Simulation summary

MoCoAl5 in P4/mmm by r²SCAN+SOC → net magnetic moment 0.16 μB/atom
NiPt in R-3m, +2.25% biaxial strain in the (10-10) plane, other dimensions held by DFT (LDA) → net magnetic moment 0.49 μB/atom; vs measured: unstrained Ni0.5Pt0.5 (alloy, Fm-3m): saturation moment per atom = 0.22 μB (average moment per atom)
CoNi3Cu2 in P2/m by LDA (VWN) → net magnetic moment 0.49 μB/atom
NiCu in Pm-3m by DFT-r2SCAN → net magnetic moment 0.13 μB/atom
MnGaP2O8 in C2 by DFT-HSE06 → net magnetic moment 0.33 μB/atom
FeRhCoSi in F-43m, -1% uniaxial strain along [001] by DFT-HSE06 → net magnetic moment 1.50 μB/atom
SrMn2NAs in Cmcm by SOGGA → net magnetic moment 0.00 μB/atom
RhPdAg4 in Pmmm by DFT-PBEsol → net magnetic moment 0.09 μB/atom
TiFeCoSi in F-43m by vdW-DF → net magnetic moment 0.25 μB/atom; vs measured: saturation moment per atom = 0.3108 μB (magnetometry)
SrRuO3 in I4/mcm, -1% uniaxial strain along [001] by AM05 → net magnetic moment 0.31 μB/atom; vs measured: unstrained SrRuO3 (orthorhombic perovskite, Pnma): saturation moment per atom = 0.28 μB
CdIrF6 in R-3 by HISS → net magnetic moment 0.12 μB/atom
CrCoNi2 in P4/mmm, on the lattice of CrCoPt2 by DFT-r2SCAN → net magnetic moment 1.68 μB/atom